* silicon carbide (P42/mnm), carriers: electrons: a thermal average over PBEsol's bands (fitted to HSE06's) n-type conductivity effective mass from HSE06 bands 0.356 m₀
* CdBe2Te3 (P42/mnm): MPB, on r²SCAN+rVV10 with the gap of HSE06 shortest wavelength with anomalous dispersion in a waveguide 732 nm
* ZnHfN2 (P3m1): HSE06 average volume per atom 12.1 A^3/atom
* Ca2La3GeAs2N (Cmcm), (0 0 1) face: r2SCAN surface energy 0.94 J m⁻²
* ZrTc2Zn (Fm-3m): r²SCAN+rVV10 B_0 189 GPa
* CuVO2 (R-3m), temperature: 300, grain: 50: Boltzmann equation in PET-OMat, on a structure that the potential relaxed and DFT didn't mean phonon thermal conductivity κ_ph at 300 K and 50 nm grain size from the Boltzmann transport equation with a machine-learned interatomic potential 10.24 W m-1 K-1
* KNaPtO2 (Pmmn): HSE06 computed direct band gap 3.06 eV
* magnesium molybdate (P-1): r2SCAN static relative permittivity 4.7; vs measured: MgMoO4 (C2/m): static permittivity 7 (polycrystal, microwave measurement)
* Fr2Si4O9 (P-1): r2SCAN B_0 26 GPa
* NbMn2P12 (C2/c): derived from Berry phases for the Born charges (r²SCAN+U) average transverse effective charge of manganese -4.37 e
* vanadium dioxide(M1) (P21/c), temperature: 300: Boltzmann equation in PET-OMat, on a structure that the potential relaxed and DFT didn't (remark: without scattering by spins) κ_L along b at 300 K (BTE, MLIP) 12.95 W m-1 K-1, lattice thermal conductivity along [001] at 300 K obtained by solving the BTE with MLIP force constants 16.42 W m-1 K-1; vs measured: thermal conductivity 3.5 W/(m K) (polycrystal, 99% dense, 295 K, laser flash)
* In4SnS4 (Pa-3): HSEsol magnetization M 0.00 μB per atom
* Be2SiC2 (P63mc): r2SCAN shear elastic modulus 144 GPa, Young's modulus 343 GPa
* Ba8Sr2Mg2Al2OsTa2W3O30 (Immm): r²SCAN+U magnetization M 0.00 μB per atom
* MgZn3Sb4 (P21): r2SCAN formation enthalpy -0.14 eV atom⁻¹
* Sc4ZrP5 (P63/mmc): PBEsol calculated density 3.92 g/cc, decomposition energy (negative if stable) 32 meV/atom, density of states at the Fermi level 0.31 per eV per atom